[DFT-r2SCAN] triclinic Sc2Zr5O13 in P1, no. 1: mean atomic volume = 11 Å³ per atom
[r²SCAN+U] Ga2Al2Sb2O9 in Pbam: mean atomic volume = 12 Å³ per atom
[r²SCAN+rVV10] SnTa2Se4 in Imm2: mean atomic volume = 23 Å³ per atom
[DFT-r2SCAN] rhombohedral CaHf4Se8 in R-3m, no. 166: mean atomic volume = 26 Å³ per atom
[DFT-r2SCAN] trigonal YAlTeO6 in P312, no. 149: mean atomic volume = 12 Å³ per atom
[DFT-r2SCAN] CaMg3Si4O12 in C2: mean atomic volume = 11 Å³ per atom
[r²SCAN+D4] 2H-GaS: mean atomic volume = 22 Å³ per atom; vs expt.: volume = 21.57 Å³/atom (diffraction)
[r²SCAN+rVV10] hexagonal Cs12S3I5 in P-62m, no. 189: mean atomic volume = 55 Å³ per atom
[DFT-r2SCAN] monoclinic RbGeH in P21/m, no. 11: mean atomic volume = 26 Å³ per atom
[DFT-HSE06] orthorhombic BaZnOSe in Cmcm, no. 63: mean atomic volume = 21 Å³ per atom
[DFT-r2SCAN] hexagonal AlHf3N2 in P63/mmc, no. 194: mean atomic volume = 14 Å³ per atom
[DFT-r2SCAN] α-Gd2Si2O7: mean atomic volume = 12 Å³ per atom; vs expt.: volume = 12.29 Å³/atom (diffraction)
[HSEsol] SrCaGe in Pnma: mean atomic volume = 30 Å³ per atom; vs expt.: volume = 30.77 Å³/atom (diffraction)
[DFT-r2SCAN] monoclinic Ti5TaC6 in C2/m, no. 12: mean atomic volume = 10 Å³ per atom
[DFT-r2SCAN] Cu2MnSiS4 in Pmn21: mean atomic volume = 18 Å³ per atom
[r²SCANh] trigonal Mg3MnTe4 in P-3m1, no. 164: mean atomic volume = 26 Å³ per atom